Simulation summary

We ran PBEsol with the coupling to phonons on CaGa2Al2 [I4/mmm] and found that its Sommerfeld coefficient γ is 6.08 mJ/(mol K²). We ran r²SCAN+rVV10 on SnS [Cmmm] and found that its density is 5.29 g/cm³, its energy above competing phases is 125 meV/atom, its cohesive energy is 3.67 eV/atom and its states at Fermi level is 0.13 per eV per atom. In the lab, SnS (Pnma) shows a cohesive energy of 682 kJ/mol (heats of formation). In the lab, SnS (orthorhombic, Pnma) shows a density of 5.22 g/cm³ (298 K). When Pb2MgTeO6 [R-3] is calculated with r2SCAN meta-GGA, the strongest infrared line is 282 cm⁻¹, the strength of the strongest infrared line is 2127 km/mol per formula unit, the strength per volume of all the infrared lines is 66.12 km/mol per Å³, the share of the strongest infrared line in the strength of all is 25 % and the highest vibration at Γ, without the longitudinal shift is 746 cm⁻¹. Experimentally, Pb2MgTeO6 (Fm-3m) has a highest zone-centre phonon of 761 cm⁻¹ (powder, Raman). When LiPd [R-3m] is calculated with GGA-PBEsol, the phonon-limited resistivity at 300 K is 3.6 μΩ cm.